{"formula": "Zn2FeRu(P2O7)2", "sg": "P-1", "case": "(1-10) surface", "xc": "the study of a molecule's splitting in DFT (r²SCAN, on a path from the gas that only a learned potential relaxed)", "remark": "on (1−10)", "barrier to splitting gaseous H2 in r2SCAN [eV]": 0}
{"formula": "tetragonal ScTiSi", "sg": "P4/nmm", "xc": "DFT (r2SCAN)", "bulk modulus [GPa]": 102}
{"formula": "tetragonal Ir2Ga2Sn", "sg": "P-4c2", "case": "(0 0 1) surface", "xc": "DFT (r2SCAN)", "surface energy [J/m²]": 1.42}
{"formula": "LiInTe2", "sg": "I-42d", "xc": "HSE06+D3", "volume [Å³ per atom]": 30.8}
{"formula": "monoclinic Li8Cd4InSn2SbTe16", "sg": "Pm", "xc": "DFT (r2SCAN)", "net moment [μB per atom]": 0.00}
{"formula": "3R-CuAlO2", "observed": "density = 5.104 g/cm³ (rhombohedral, X-ray)", "xc": "r²SCAN+rVV10", "density [g/cm³]": 5.18, "energy above competing phases [meV/atom]": -20, "cohesive energy [eV/atom]": 5.72}
{"formula": "Pd6Sn2B", "sg": "Fm-3m", "xc": "DFT (r2SCAN)", "energy of formation [eV per atom]": -0.41}
{"formula": "monoclinic RuOsP4", "sg": "P2/m", "case": "(1 1 0) surface", "xc": "r²SCAN+rVV10", "surface energy [J/m²]": 1.99}
{"formula": "MgS2O7", "sg": "Pa-3", "xc": "DFT (r2SCAN)", "volume [Å³ per atom]": 14.0}
{"formula": "monoclinic Rb3BO3", "sg": "P2_1/c", "xc": "DFT (r2SCAN)", "volume [Å³ per atom]": 19.2}
{"formula": "hexagonal Tm6RuTe2", "sg": "P-62m", "xc": "DFT (r2SCAN)", "shear modulus [GPa]": 25, "Young's modulus [GPa]": 67}
{"formula": "G-La2Si2O7", "sg": "P21/c", "xc": "DFT (r2SCAN)", "elongation of the equilibrium shape": 1.08, "flatness of the equilibrium shape": 1.48, "share of the equilibrium shape on its main form of face [%]": 26, "mean surface energy of the equilibrium shape [J/m²]": 1.07, "formation energy of a 5 nm particle [eV per atom]": -3.357, "sphericity of the equilibrium shape": 0.90}
{"formula": "Ca2NiAu", "sg": "Pmma", "xc": "DFT (r2SCAN)", "net moment [μB per atom]": 0.00}
{"formula": "monoclinic K2BeSiS4", "sg": "P2/c", "case": "compare: mixture", "xc": "PBEsol against the same mixture relaxed again", "energy in PBEsol above the mixture of its competing phases [meV per atom]": 11}
{"formula": "orthorhombic LuFeO3", "sg": "Pnma", "observed": "saturation magnetisation = 0.0119 T (orthoferrite, weak net moment); LuFeO3 (P63cm): ordered moment = 2.84 μB (for Fe, 6 K, neutron diffraction)", "xc": "r²SCAN+U", "largest atomic moment [μB]": 3.93, "magnetisation [T]": 0.00, "lead of parallel spins over the best other order [meV per magnetic atom]": -197}
{"formula": "orthorhombic CsLiO", "sg": "Pnma", "xc": "G0W0 from r²SCAN (with r²SCAN's spin-orbit coupling added)", "calculated least direct gap by G0W0 with spin-orbit coupling [eV]": 4.68, "calculated excess of the least direct gap over the band gap by G0W0 with spin-orbit coupling [eV]": 0.26}